Within r2SCAN, harmonic, LaTiNbO6 (space group P312) is found to have a lowest optical phonon frequency ω_opt(Γ) in r2SCAN (< 0 if imaginary) of -81 cm^-1, a largest vibrational wavenumber at the Brillouin-zone centre (r2SCAN, LO shift omitted) of 738 cm^-1, a lowest r2SCAN phonon frequency at zone-boundary points q = G/2 (negative if imaginary) of -73 cm^-1, a largest imaginary phonon frequency (r2SCAN, given as negative, 0 if none) of -81 cm^-1 and a maximum phonon wavenumber at the r2SCAN level of 752 cm^-1.
Within r2SCAN, harmonic, Cr5S8 (space group C2/m, #12) is found to have a lowest optical phonon frequency ω_opt(Γ) in r2SCAN (< 0 if imaginary) of 140 cm^-1, a largest vibrational wavenumber at the Brillouin-zone centre (r2SCAN, LO shift omitted) of 368 cm^-1, a lowest r2SCAN phonon frequency at zone-boundary points q = G/2 (negative if imaginary) of 73 cm^-1, a largest imaginary phonon frequency (r2SCAN, given as negative, 0 if none) of 0 cm^-1, a maximum phonon wavenumber at the r2SCAN level of 375 cm^-1 and a ⟨ωph⟩ (r2SCAN) of 248 cm^-1.
Sc2InSe (space group P63/mmc, #194) was studied in r2SCAN, harmonic, where its lowest optical phonon frequency ω_opt(Γ) in r2SCAN (< 0 if imaginary) equals 64 cm^-1, its largest vibrational wavenumber at the Brillouin-zone centre (r2SCAN, LO shift omitted) equals 265 cm^-1, its lowest r2SCAN phonon frequency at zone-boundary points q = G/2 (negative if imaginary) equals 12 cm^-1, its largest imaginary phonon frequency (r2SCAN, given as negative, 0 if none) equals 0 cm^-1, its maximum phonon wavenumber at the r2SCAN level equals 265 cm^-1 and its ⟨ωph⟩ (r2SCAN) equals 158 cm^-1.
LiBC (space group P63/mmc, #194) was studied in r2SCAN, harmonic, where its lowest optical phonon frequency ω_opt(Γ) in r2SCAN (< 0 if imaginary) equals 178 cm^-1, its largest vibrational wavenumber at the Brillouin-zone centre (r2SCAN, LO shift omitted) equals 1183 cm^-1, its lowest r2SCAN phonon frequency at zone-boundary points q = G/2 (negative if imaginary) equals 116 cm^-1, its largest imaginary phonon frequency (r2SCAN, given as negative, 0 if none) equals 0 cm^-1, its maximum phonon wavenumber at the r2SCAN level equals 1277 cm^-1 and its ⟨ωph⟩ (r2SCAN) equals 637 cm^-1. In experiments on it, the highest zone-centre phonon is 1174 cm⁻¹ (hexagonal layered, powder, 300 K, infrared reflectivity with oscillator fit).
Mg2SeS (space group P-4m2, #115) was studied in r2SCAN, harmonic, where its lowest optical phonon frequency ω_opt(Γ) in r2SCAN (< 0 if imaginary) equals 108 cm^-1, its largest vibrational wavenumber at the Brillouin-zone centre (r2SCAN, LO shift omitted) equals 332 cm^-1, its lowest r2SCAN phonon frequency at zone-boundary points q = G/2 (negative if imaginary) equals 61 cm^-1, its largest imaginary phonon frequency (r2SCAN, given as negative, 0 if none) equals 0 cm^-1, its maximum phonon wavenumber at the r2SCAN level equals 394 cm^-1 and its ⟨ωph⟩ (r2SCAN) equals 219 cm^-1.
Within r2SCAN, harmonic, Sc3SeS2 (space group Immm, #71) is found to have a lowest optical phonon frequency ω_opt(Γ) in r2SCAN (< 0 if imaginary) of 58 cm^-1, a largest vibrational wavenumber at the Brillouin-zone centre (r2SCAN, LO shift omitted) of 326 cm^-1, a lowest r2SCAN phonon frequency at zone-boundary points q = G/2 (negative if imaginary) of -64 cm^-1, a largest imaginary phonon frequency (r2SCAN, given as negative, 0 if none) of -64 cm^-1 and a maximum phonon wavenumber at the r2SCAN level of 328 cm^-1.
Within r2SCAN, harmonic, ScPd2In4 (space group P4/mmm) (element: Pd, at: M) is found to have a lowest optical phonon frequency ω_opt(Γ) in r2SCAN (< 0 if imaginary) of 60 cm^-1, a largest vibrational wavenumber at the Brillouin-zone centre (r2SCAN, LO shift omitted) of 234 cm^-1, a lowest r2SCAN phonon frequency at zone-boundary points q = G/2 (negative if imaginary) of 20 cm^-1, a largest imaginary phonon frequency (r2SCAN, given as negative, 0 if none) of 0 cm^-1, a maximum phonon wavenumber at the r2SCAN level of 262 cm^-1 and a ⟨ωph⟩ (r2SCAN) of 122 cm^-1.
PbZrO4 (space group I41/a, #88) was studied in r2SCAN, harmonic, where its lowest optical phonon frequency ω_opt(Γ) in r2SCAN (< 0 if imaginary) equals 14 cm^-1, its largest vibrational wavenumber at the Brillouin-zone centre (r2SCAN, LO shift omitted) equals 659 cm^-1, its lowest r2SCAN phonon frequency at zone-boundary points q = G/2 (negative if imaginary) equals -47 cm^-1, its largest imaginary phonon frequency (r2SCAN, given as negative, 0 if none) equals -47 cm^-1 and its maximum phonon wavenumber at the r2SCAN level equals 682 cm^-1.
BaSn3S4 (space group Pm, #6) was studied in r2SCAN+rVV10, harmonic, where its lowest optical phonon frequency ω_opt(Γ) in r2SCAN (< 0 if imaginary) equals 49 cm^-1, its largest vibrational wavenumber at the Brillouin-zone centre (r2SCAN, LO shift omitted) equals 318 cm^-1, its lowest r2SCAN phonon frequency at zone-boundary points q = G/2 (negative if imaginary) equals 24 cm^-1, its largest imaginary phonon frequency (r2SCAN, given as negative, 0 if none) equals 0 cm^-1, its maximum phonon wavenumber at the r2SCAN level equals 325 cm^-1 and its ⟨ωph⟩ (r2SCAN) equals 148 cm^-1.
Within harmonic phonons (r2SCAN, with PBEsol+U's Born charges), TlNiAsO4 (space group R-3, #148) is found to have a lowest optical phonon frequency ω_opt(Γ) in r2SCAN (< 0 if imaginary) of 40 cm^-1, a largest vibrational wavenumber at the Brillouin-zone centre (r2SCAN, LO shift omitted) of 854 cm^-1, a lowest r2SCAN phonon frequency at zone-boundary points q = G/2 (negative if imaginary) of 10 cm^-1, a largest imaginary phonon frequency (r2SCAN, given as negative, 0 if none) of 0 cm^-1, a maximum phonon wavenumber at the r2SCAN level of 862 cm^-1 and a ⟨ωph⟩ (r2SCAN) of 338 cm^-1.
Within r2SCAN, harmonic, Hf2WSi2 (space group P4/mbm, #127) (element: Hf) is found to have a lowest optical phonon frequency ω_opt(Γ) in r2SCAN (< 0 if imaginary) of 65 cm^-1, a largest vibrational wavenumber at the Brillouin-zone centre (r2SCAN, LO shift omitted) of 467 cm^-1, a lowest r2SCAN phonon frequency at zone-boundary points q = G/2 (negative if imaginary) of 69 cm^-1, a largest imaginary phonon frequency (r2SCAN, given as negative, 0 if none) of 0 cm^-1, a maximum phonon wavenumber at the r2SCAN level of 469 cm^-1 and a ⟨ωph⟩ (r2SCAN) of 228 cm^-1.
AgCdAlTe3 (space group Cm, #8) was studied in r2SCAN+rVV10, harmonic, where its lowest optical phonon frequency ω_opt(Γ) in r2SCAN (< 0 if imaginary) equals 27 cm^-1, its largest vibrational wavenumber at the Brillouin-zone centre (r2SCAN, LO shift omitted) equals 332 cm^-1, its lowest r2SCAN phonon frequency at zone-boundary points q = G/2 (negative if imaginary) equals 20 cm^-1, its largest imaginary phonon frequency (r2SCAN, given as negative, 0 if none) equals 0 cm^-1, its maximum phonon wavenumber at the r2SCAN level equals 346 cm^-1 and its ⟨ωph⟩ (r2SCAN) equals 129 cm^-1.
KLiZn3O4 (space group Cm) (element: K) was studied in r2SCAN, harmonic, where its lowest optical phonon frequency ω_opt(Γ) in r2SCAN (< 0 if imaginary) equals 102 cm^-1, its largest vibrational wavenumber at the Brillouin-zone centre (r2SCAN, LO shift omitted) equals 649 cm^-1, its lowest r2SCAN phonon frequency at zone-boundary points q = G/2 (negative if imaginary) equals 69 cm^-1, its largest imaginary phonon frequency (r2SCAN, given as negative, 0 if none) equals 0 cm^-1, its maximum phonon wavenumber at the r2SCAN level equals 683 cm^-1 and its ⟨ωph⟩ (r2SCAN) equals 303 cm^-1.
Within r2SCAN+rVV10, harmonic, ZrMo2O8 (space group C2/m, #12) is found to have a lowest optical phonon frequency ω_opt(Γ) in r2SCAN (< 0 if imaginary) of 81 cm^-1, a largest vibrational wavenumber at the Brillouin-zone centre (r2SCAN, LO shift omitted) of 992 cm^-1, a lowest r2SCAN phonon frequency at zone-boundary points q = G/2 (negative if imaginary) of 45 cm^-1, a largest imaginary phonon frequency (r2SCAN, given as negative, 0 if none) of 0 cm^-1, a maximum phonon wavenumber at the r2SCAN level of 1007 cm^-1 and a ⟨ωph⟩ (r2SCAN) of 385 cm^-1.
ZnAlON (space group Pmc21, #26) was studied in r2SCAN, harmonic, where its lowest optical phonon frequency ω_opt(Γ) in r2SCAN (< 0 if imaginary) equals 106 cm^-1, its largest vibrational wavenumber at the Brillouin-zone centre (r2SCAN, LO shift omitted) equals 779 cm^-1, its lowest r2SCAN phonon frequency at zone-boundary points q = G/2 (negative if imaginary) equals 87 cm^-1, its largest imaginary phonon frequency (r2SCAN, given as negative, 0 if none) equals 0 cm^-1, its maximum phonon wavenumber at the r2SCAN level equals 904 cm^-1 and its ⟨ωph⟩ (r2SCAN) equals 426 cm^-1.
half-Heusler HfPtSn (element: Pt) was studied in r2SCAN+rVV10, harmonic, where its lowest optical phonon frequency ω_opt(Γ) in r2SCAN (< 0 if imaginary) equals 157 cm^-1, its largest vibrational wavenumber at the Brillouin-zone centre (r2SCAN, LO shift omitted) equals 175 cm^-1, its lowest r2SCAN phonon frequency at zone-boundary points q = G/2 (negative if imaginary) equals 79 cm^-1, its largest imaginary phonon frequency (r2SCAN, given as negative, 0 if none) equals 0 cm^-1, its maximum phonon wavenumber at the r2SCAN level equals 197 cm^-1 and its ⟨ωph⟩ (r2SCAN) equals 139 cm^-1.
Zr4BN (space group Imma, #74) was studied in r2SCAN, harmonic, where its lowest optical phonon frequency ω_opt(Γ) in r2SCAN (< 0 if imaginary) equals 138 cm^-1, its largest vibrational wavenumber at the Brillouin-zone centre (r2SCAN, LO shift omitted) equals 647 cm^-1, its lowest r2SCAN phonon frequency at zone-boundary points q = G/2 (negative if imaginary) equals 68 cm^-1, its largest imaginary phonon frequency (r2SCAN, given as negative, 0 if none) equals 0 cm^-1, its maximum phonon wavenumber at the r2SCAN level equals 649 cm^-1 and its ⟨ωph⟩ (r2SCAN) equals 290 cm^-1.
Cd2TeO5 (space group C2/c, #15) was studied in r2SCAN, harmonic, where its lowest optical phonon frequency ω_opt(Γ) in r2SCAN (< 0 if imaginary) equals 43 cm^-1, its largest vibrational wavenumber at the Brillouin-zone centre (r2SCAN, LO shift omitted) equals 771 cm^-1, its lowest r2SCAN phonon frequency at zone-boundary points q = G/2 (negative if imaginary) equals -21 cm^-1, its largest imaginary phonon frequency (r2SCAN, given as negative, 0 if none) equals -21 cm^-1 and its maximum phonon wavenumber at the r2SCAN level equals 773 cm^-1.
Within r2SCAN, harmonic, LuTa3O9 (space group P21/m, #11) is found to have a lowest optical phonon frequency ω_opt(Γ) in r2SCAN (< 0 if imaginary) of -27 cm^-1, a largest vibrational wavenumber at the Brillouin-zone centre (r2SCAN, LO shift omitted) of 960 cm^-1, a lowest r2SCAN phonon frequency at zone-boundary points q = G/2 (negative if imaginary) of -28 cm^-1, a largest imaginary phonon frequency (r2SCAN, given as negative, 0 if none) of -28 cm^-1 and a maximum phonon wavenumber at the r2SCAN level of 965 cm^-1.
LaMnSbO6 (space group P312, #149) was studied in harmonic phonons (r2SCAN, with PBEsol+U's Born charges), where its lowest optical phonon frequency ω_opt(Γ) in r2SCAN (< 0 if imaginary) equals 120 cm^-1, its largest vibrational wavenumber at the Brillouin-zone centre (r2SCAN, LO shift omitted) equals 692 cm^-1, its lowest r2SCAN phonon frequency at zone-boundary points q = G/2 (negative if imaginary) equals 36 cm^-1, its largest imaginary phonon frequency (r2SCAN, given as negative, 0 if none) equals 0 cm^-1, its maximum phonon wavenumber at the r2SCAN level equals 712 cm^-1 and its ⟨ωph⟩ (r2SCAN) equals 378 cm^-1.
La3Pd6Al2 (space group Im-3m) was studied in r2SCAN, harmonic, where its lowest optical phonon frequency ω_opt(Γ) in r2SCAN (< 0 if imaginary) equals -29 cm^-1, its largest vibrational wavenumber at the Brillouin-zone centre (r2SCAN, LO shift omitted) equals 286 cm^-1, its lowest r2SCAN phonon frequency at zone-boundary points q = G/2 (negative if imaginary) equals 35 cm^-1, its largest imaginary phonon frequency (r2SCAN, given as negative, 0 if none) equals -29 cm^-1 and its maximum phonon wavenumber at the r2SCAN level equals 286 cm^-1.
Al2GeO5 (space group Pnnm, #58) was studied in r2SCAN, harmonic, where its lowest optical phonon frequency ω_opt(Γ) in r2SCAN (< 0 if imaginary) equals -26 cm^-1, its largest vibrational wavenumber at the Brillouin-zone centre (r2SCAN, LO shift omitted) equals 1005 cm^-1, its lowest r2SCAN phonon frequency at zone-boundary points q = G/2 (negative if imaginary) equals 53 cm^-1, its largest imaginary phonon frequency (r2SCAN, given as negative, 0 if none) equals -26 cm^-1 and its maximum phonon wavenumber at the r2SCAN level equals 1006 cm^-1.
CaZrSi2O7 (space group C2, #5) (element: Ca) was studied in r2SCAN, harmonic, where its lowest optical phonon frequency ω_opt(Γ) in r2SCAN (< 0 if imaginary) equals 83 cm^-1, its largest vibrational wavenumber at the Brillouin-zone centre (r2SCAN, LO shift omitted) equals 1038 cm^-1, its lowest r2SCAN phonon frequency at zone-boundary points q = G/2 (negative if imaginary) equals 72 cm^-1, its largest imaginary phonon frequency (r2SCAN, given as negative, 0 if none) equals 0 cm^-1, its maximum phonon wavenumber at the r2SCAN level equals 1103 cm^-1 and its ⟨ωph⟩ (r2SCAN) equals 461 cm^-1.
KAuSe (space group Cmcm, #63) was studied in r2SCAN+rVV10, harmonic, where its lowest optical phonon frequency ω_opt(Γ) in r2SCAN (< 0 if imaginary) equals 24 cm^-1, its largest vibrational wavenumber at the Brillouin-zone centre (r2SCAN, LO shift omitted) equals 235 cm^-1, its lowest r2SCAN phonon frequency at zone-boundary points q = G/2 (negative if imaginary) equals -6 cm^-1 and its maximum phonon wavenumber at the r2SCAN level equals 246 cm^-1.
Within r2SCAN, harmonic, Hg4TeSe2S (space group I-42m) is found to have a lowest optical phonon frequency ω_opt(Γ) in r2SCAN (< 0 if imaginary) of 15 cm^-1, a largest vibrational wavenumber at the Brillouin-zone centre (r2SCAN, LO shift omitted) of 235 cm^-1, a lowest r2SCAN phonon frequency at zone-boundary points q = G/2 (negative if imaginary) of 10 cm^-1, a largest imaginary phonon frequency (r2SCAN, given as negative, 0 if none) of 0 cm^-1, a maximum phonon wavenumber at the r2SCAN level of 244 cm^-1 and a ⟨ωph⟩ (r2SCAN) of 104 cm^-1.
Within r2SCAN, harmonic, GdNi7O12 (space group Im-3, #204) is found to have a lowest optical phonon frequency ω_opt(Γ) in r2SCAN (< 0 if imaginary) of -16 cm^-1, a largest vibrational wavenumber at the Brillouin-zone centre (r2SCAN, LO shift omitted) of 658 cm^-1, a lowest r2SCAN phonon frequency at zone-boundary points q = G/2 (negative if imaginary) of -110 cm^-1, a largest imaginary phonon frequency (r2SCAN, given as negative, 0 if none) of -110 cm^-1 and a maximum phonon wavenumber at the r2SCAN level of 658 cm^-1.
B1 TiC (element: Ti) was studied in r2SCAN, harmonic, where its lowest optical phonon frequency ω_opt(Γ) in r2SCAN (< 0 if imaginary) equals 511 cm^-1, its largest vibrational wavenumber at the Brillouin-zone centre (r2SCAN, LO shift omitted) equals 511 cm^-1, its lowest r2SCAN phonon frequency at zone-boundary points q = G/2 (negative if imaginary) equals 255 cm^-1, its largest imaginary phonon frequency (r2SCAN, given as negative, 0 if none) equals 0 cm^-1, its maximum phonon wavenumber at the r2SCAN level equals 743 cm^-1 and its ⟨ωph⟩ (r2SCAN) equals 450 cm^-1.
ReAl12 (space group Im-3, #204) was studied in r2SCAN, harmonic, where its lowest optical phonon frequency ω_opt(Γ) in r2SCAN (< 0 if imaginary) equals 159 cm^-1, its largest vibrational wavenumber at the Brillouin-zone centre (r2SCAN, LO shift omitted) equals 405 cm^-1, its lowest r2SCAN phonon frequency at zone-boundary points q = G/2 (negative if imaginary) equals 93 cm^-1, its largest imaginary phonon frequency (r2SCAN, given as negative, 0 if none) equals 0 cm^-1, its maximum phonon wavenumber at the r2SCAN level equals 405 cm^-1 and its ⟨ωph⟩ (r2SCAN) equals 244 cm^-1.
Within r2SCAN, harmonic, TiSn4O10 (space group P-421m, #113) is found to have a lowest optical phonon frequency ω_opt(Γ) in r2SCAN (< 0 if imaginary) of 38 cm^-1, a largest vibrational wavenumber at the Brillouin-zone centre (r2SCAN, LO shift omitted) of 773 cm^-1, a lowest r2SCAN phonon frequency at zone-boundary points q = G/2 (negative if imaginary) of 19 cm^-1, a largest imaginary phonon frequency (r2SCAN, given as negative, 0 if none) of 0 cm^-1, a maximum phonon wavenumber at the r2SCAN level of 777 cm^-1 and a ⟨ωph⟩ (r2SCAN) of 383 cm^-1.
Within r2SCAN, harmonic, SrAg (space group Cmcm, #63) is found to have a lowest optical phonon frequency ω_opt(Γ) in r2SCAN (< 0 if imaginary) of 75 cm^-1, a largest vibrational wavenumber at the Brillouin-zone centre (r2SCAN, LO shift omitted) of 122 cm^-1, a lowest r2SCAN phonon frequency at zone-boundary points q = G/2 (negative if imaginary) of 39 cm^-1, a largest imaginary phonon frequency (r2SCAN, given as negative, 0 if none) of 0 cm^-1, a maximum phonon wavenumber at the r2SCAN level of 123 cm^-1 and a ⟨ωph⟩ (r2SCAN) of 83 cm^-1.
Within r2SCAN+rVV10, harmonic, Sr3Ge2O7 (space group P21/c, #14) is found to have a lowest optical phonon frequency ω_opt(Γ) in r2SCAN (< 0 if imaginary) of 57 cm^-1, a largest vibrational wavenumber at the Brillouin-zone centre (r2SCAN, LO shift omitted) of 823 cm^-1, a lowest r2SCAN phonon frequency at zone-boundary points q = G/2 (negative if imaginary) of 44 cm^-1, a largest imaginary phonon frequency (r2SCAN, given as negative, 0 if none) of 0 cm^-1, a maximum phonon wavenumber at the r2SCAN level of 830 cm^-1 and a ⟨ωph⟩ (r2SCAN) of 333 cm^-1.
Within r2SCAN, harmonic, Fe3GaGe2 (space group P6/mmm) is found to have a lowest optical phonon frequency ω_opt(Γ) in r2SCAN (< 0 if imaginary) of 115 cm^-1, a largest vibrational wavenumber at the Brillouin-zone centre (r2SCAN, LO shift omitted) of 315 cm^-1, a lowest r2SCAN phonon frequency at zone-boundary points q = G/2 (negative if imaginary) of 88 cm^-1, a largest imaginary phonon frequency (r2SCAN, given as negative, 0 if none) of 0 cm^-1, a maximum phonon wavenumber at the r2SCAN level of 319 cm^-1 and a ⟨ωph⟩ (r2SCAN) of 201 cm^-1.